## PuNTe (P4/nmm, tetragonal)
HSE06+D3(BJ) results
calculated band gap: 0.0 eV

## Mo2Re2S3Te5 (P3m1), at 1.5 GPa
HSE03 results
calculated band gap: 0.0 eV

## Nb2Ru5Ni (Pmmm)
DFT-PBEsol results
calculated band gap: 0.0 eV

## 1T-NbS<sub>2</sub>, uniaxial strain ∥ [11-20]: +2%
r²SCAN+D3(BJ) results
calculated band gap: 0.0 eV
observed: unstrained NbS2 (P63/mmc): band gap = 0 eV (a metal, no gap)

## Ru<sub>5</sub>Ni<sub>3</sub> (Im-3m, cubic)
DFT-HSE06 results
calculated band gap: 0.0 eV

## AlB<sub>5</sub>N<sub>3</sub>P<sub>3</sub> (Amm2, orthorhombic)
DFT-HSE06 results
calculated band gap: 0.0 eV

## inverse perovskite Sr<sub>3</sub>SnO, (001) biaxial strain, ε<sub>∥</sub> = -3%, ε<sub>⊥</sub> = 0
DFT (LDA) results
calculated band gap: 0.0 eV

## CH<sub>7</sub>P<sub>7</sub>O<sub>4</sub> (Pc, monoclinic), at p = 4.5 GPa
HSE06+D3(BJ) results
calculated band gap: 1.7 eV

## ErZrCo<sub>2</sub> (Fm-3m, cubic), (110) biaxial strain, ε<sub>∥</sub> = +3%, ε<sub>⊥</sub> = 0
PBEsol+DMFT results
remark: 4f levels left out
calculated band gap: 0.0 eV

## Mg<sub>2</sub>Cu<sub>2</sub>BiSb (P-4m2, tetragonal)
DFT-HSE06 results
calculated band gap: 0.0 eV

## CoPtCu<sub>5</sub> (Cm, monoclinic), (001) biaxial strain, ε<sub>∥</sub> = +2%, ε<sub>⊥</sub> = 0
DFT-PBEsol results
calculated band gap: 0.0 eV

## Li2O (Pnma), +1.5% uniaxial strain along [001]
r²SCAN0 results
calculated band gap: 8.8 eV
observed: unstrained Li2O (Fm-3m): band gap = 8.0 eV

## WN (P63/mmc)
DFT-HSE06 results
calculated band gap: 0.0 eV

## SrRh<sub>6</sub>Sn<sub>3</sub>Bi (P-6m2, hexagonal)
DFT-PBEsol results
calculated band gap: 0.0 eV

## TeAsI (C2/m, monoclinic)
HSE06+D3 results
calculated band gap: 0.9 eV

## Ba<sub>3</sub>S (Cmme, orthorhombic)
r²SCAN+D3(BJ) results
calculated band gap: 0.0 eV

## Ca<sub>2</sub>Ti<sub>2</sub>As<sub>2</sub>OCl<sub>2</sub> (I4/mmm, tetragonal), +0.75% (001) biaxial strain
DFT-HSE06 results
calculated band gap: 0.0 eV

## CaIn<sub>5</sub>O<sub>8</sub> (F-43m, cubic), at p = 10 GPa
DFT-HSE06 results
calculated band gap: 0.0 eV

## C<sub>6</sub>H<sub>4</sub>Br<sub>2</sub>O<sub>2</sub>Se (Pc, monoclinic)
HSE06+D3(BJ) results
calculated band gap: 4.0 eV

## ordered BaSe<sub>0.8</sub>Te<sub>0.2</sub> (I4/m, tetragonal)
DFT-PBEsol results
calculated band gap: 1.7 eV

## Na<sub>2</sub>O (P6<sub>3</sub>mc, hexagonal)
CAM-B3LYP results
remark: doubtful: the k-mesh, or the interpolation on it, may be too coarse
calculated band gap: 6.8 eV

## Li<sub>2</sub>CdIn (Fm-3m, cubic)
DFT (LDA) results
calculated band gap: 0.0 eV

## KSbSeTe (R3m)
MN12-SX results
calculated band gap: 1.4 eV

## Cd<sub>3</sub>In (Pm-3m, cubic), +2.4% (001) biaxial strain
rSCAN results
calculated band gap: 0.0 eV

## CaLi4P2 (R-3m)
DFT-HSE06 results
calculated band gap: 1.7 eV

## Ag2CuAu2 (I4mm)
AM05 results
calculated band gap: 0.0 eV

## Pd<sub>3</sub>In (Pm-3m, cubic)
GW (G0W0 from PBEsol) results
calculated band gap: 0.0 eV

## AlS (Cmcm, orthorhombic), fixed GaS cell
DFT (LDA) results
calculated band gap: 1.1 eV

## KYFeCl6 (P312)
TPSS results
calculated band gap: 0.5 eV

## Ti<sub>3</sub>Si<sub>5</sub>C<sub>8</sub> (P3m1, trigonal)
DFT-r2SCAN results
calculated band gap: 1.3 eV

## NbRu<sub>2</sub>Al<sub>3</sub> (P4/mmm, tetragonal)
HSE12s results
calculated band gap: 0.0 eV

## MgZnHg<sub>2</sub>Te<sub>4</sub> (I-42m, tetragonal), (001) biaxial strain, ε<sub>∥</sub> = +3%, ε<sub>⊥</sub> = 0
DFT-HSE06 results
calculated band gap: 1.0 eV